hybrid DFT (HSE06) gives Cu2AgInP2O8 (C2/m) (remark: doubtful: the cell and its end members may not have kept one structure) an energy of mixing from Ag3InP2O8 and Cu3InP2O8 in the C2/m structure of -0.413 meV/atom.

DFT (r2SCAN) predicts that Mg substituting for Al in B20 PtAl (P213) (6.25% Mg) has a density of states within about 0.4 eV of the Fermi level of 0.269 states/eV per atom.

When Cd7Se2Te5 (alloy, F-43m) is measured, the band gap is 1.39 eV (film, 295 K, band-edge). HISS gives substitutional Hg on the Cd site (HgCd) (site 4 of 7) in Cd7Se2Te5 (R3m) (sublattice concentration 1/21) a calculated widest gap near the Fermi level of 1.280 eV and a calculated gap between filled and empty levels of 1.280 eV.

DFT-PBEsol predicts that substitutional Pt on the Ir site (PtIr) (site 1 of 2) in IrBa (P63/mmc) (sublattice concentration 1/16) has a substitution energy of -1.1 eV.